GaB5N6 (No. 189)
functional: GFN1-xTB (tight binding)
remark: doubtful: it relaxed to a cell whose proportions differ from the given one's by over 8%
mean atomic volume: 10.6 Å³/atom

cubic cesium lead fluoride (No. 221), (001) plane strained biaxially by +1.5%, remaining dimensions unchanged
functional: MACE-MPA-0 (machine-learned potential)
total energy per atom referenced to zero strain: 3.073 meV atom⁻¹
mean in-plane stress (negative in compression): 1.336 GPa

Al12Mo2NbTa (No. 47), -3% (001) biaxial strain
functional: r2SCAN
mean atomic volume: 14.6 Å³/atom

niobium nitride (NbN) (No. 109)
functional: r2SCAN
mean atomic volume: 11.1 Å³/atom
measured: NbN (Fm-3m): volume 10.47 Å³/atom (diffraction)

rock salt titanium nitride (No. 225), (001) plane strained biaxially by +1.5%, remaining dimensions unchanged
functional: PBEsol
lowest ω_opt(Γ) (< 0 if imaginary): 488.4 1/cm

Fe8CrW3 (No. 156)
functional: r2SCAN
mean density of states in a window of roughly ±0.4 eV centred on E_F: 0.813 states/eV per atom
spin polarization around the Fermi energy: 8.84 %
largest local spin magnetic moment μ_spin: 2.618 μ_B

Ga3P2As (P3m1), on the lattice of In3P2As
functional: PET-OMAD-S (machine-learned potential)
G_H: 32.07 GPa
VRH Young's modulus: 65.41 GPa
elastic constant C11: 67.33 GPa
elastic constant C12: 1.89 GPa
elastic constant C13: -1.07 GPa
elastic constant C33: 70.09 GPa

layered LiCoO2 (R-3m)
functional: PBEsol
mean atomic volume: 7.9 Å³/atom
measured: volume 8.04 Å³/atom (298 K, diffraction)